Simulation summary

GGA-PBE gives tetragonal Ba-122 (-1.5% biaxial strain in the (001) plane) (remark: doubtful) a unit-cell parameter a of 3.904 Å, a unit-cell edge length c of 12.84 Å, a mass density of 6.770 g cm⁻³, an average nearest-neighbour interatomic distance of 2.529 Å, a shortest Fe nearest-neighbour distance of 2.314 Å and a maximum first-shell Fe–neighbour separation r_max of 2.314 Å. In experiments on unstrained BaFe2As2 (tetragonal ThCr2Si2-type, I4/mmm), a = 3.957, c = 12.969 Å (175 K, neutron powder diffraction).

r2SCAN meta-GGA gives Li₂MnN₂ in P3̄m1 (+1.5% uniaxial strain along [1-100]) a unit-cell parameter a of 3.032 Å, a unit-cell edge length c of 5.274 Å, a mass density of 3.863 g cm⁻³, an average nearest-neighbour interatomic distance of 1.948 Å, a shortest Li nearest-neighbour distance of 1.925 Å and a maximum first-shell Li–neighbour separation r_max of 1.936 Å.

GGA-PBEsol gives ordered Na₀.₅Li₀.₅Ta₀.₇₅Nb₀.₂₅O₃ in R3 a unit-cell parameter a of 5.340 Å, a unit-cell edge length c of 27.50 Å, a mass density of 6.511 g cm⁻³ and an average nearest-neighbour interatomic distance of 1.983 Å.

GGA-PBE predicts that Ni9Al3C in P4/mmm (at 3 GPa) has a unit-cell parameter a of 3.689 Å, a unit-cell edge length c of 10.46 Å, a mass density of 7.241 g cm⁻³, an average nearest-neighbour interatomic distance of 2.228 Å, a shortest Al nearest-neighbour distance of 2.458 Å and a maximum first-shell Al–neighbour separation r_max of 2.672 Å.